DFT results

When orthorhombic IrZrP [Imm2] is calculated with DFT-r2SCAN, the density is 10.71 g/cm³, the energy above competing phases is 10 meV/atom, the cohesive energy is 6.65 eV/atom and the states at Fermi level is 0.29 per eV per atom.
We ran DFT-r2SCAN on hexagonal Ag3BaRa2P3 [P-62m] and found that its electronic permittivity by r2SCAN is 11.13.
When orthorhombic GaNi2Mn3 [Pmmm] (transition: Curie) is calculated with PBE force theorem, the Curie-Weiss temperature by the force theorem is 291 K.
We ran DFT-r2SCAN on Gd2IrAu3Ga4 [P4mm] and found that its formation energy is -0.69 eV per atom.
When rhombohedral Be2Ni3NaSb2 [R-3m] is calculated with r²SCAN+rVV10, the volume is 15.6 Å³ per atom.
When trigonal Ni2KTe3 [P-3m1] is calculated with DFT-PBE, the formation energy is -0.38 eV per atom.
When trigonal K2HfCl6 (potassium hexachlorohafnate) [P-31m] is calculated with HSEsol, the formation energy is -2.08 eV per atom. Experimentally, K2HfCl6 (Fm-3m) has a formation enthalpy of -1957 kJ/mol (298 K).
We ran DFT-HSE06 on rhombohedral TaCu3SeS3 [R3m] and found that its calculated least direct gap is 3.37 eV and its density is 5.12 g/cm³.
We ran DFT-PBE on ZnCoMn2F8 [Immm] and found that its calculated band gap is 0.68 eV.
When CsRb2Au3Bi2 [R-3m] (temperature: 300, doping: 20) is calculated with r²SCAN with spin-orbit coupling, the conductivity mass with 10²⁰ electrons per cm³ at 300 K is 0.35 mₑ, the peak power factor with electrons at 300 K for 10 fs is 2.5 μW/(cm K²), the peak power factor with electrons at 300 K for 10 fs along the best axis is 3.2 μW/(cm K²), the conductivity mass with 10²⁰ holes per cm³ at 300 K is 0.78 mₑ, the peak power factor with holes at 300 K for 10 fs is 18.7 μW/(cm K²) and the peak power factor with holes at 300 K for 10 fs along the best axis is 20.8 μW/(cm K²).
When hexagonal CuMn2PSe [P-6m2] is calculated with DFT-r2SCAN, the magnetic moment is 0.00 μB per atom.
When ludwigite-type NiCo2O5B is calculated with r²SCAN+U, the calculated band gap is 1.81 eV.
We ran DFT-PBE on hexagonal Ti9S10 [P-6m2] and found that its volume is 16.0 Å³ per atom.
When trigonal MoTe2 (molybdenum ditelluride) [P31m] is calculated with r²SCAN+D4, the volume is 26.2 Å³ per atom. Experiment gives MoTe2 (P63/mmc) a volume of 24.96 Å³/atom (diffraction).
When monoclinic Ga3AsS3 [Cm] is calculated with DFT-r2SCAN, the volume is 22.6 Å³ per atom.
When monoclinic MnRbCl4 [P21/c] is calculated with r²SCAN+U+rVV10, the volume is 26.6 Å³ per atom.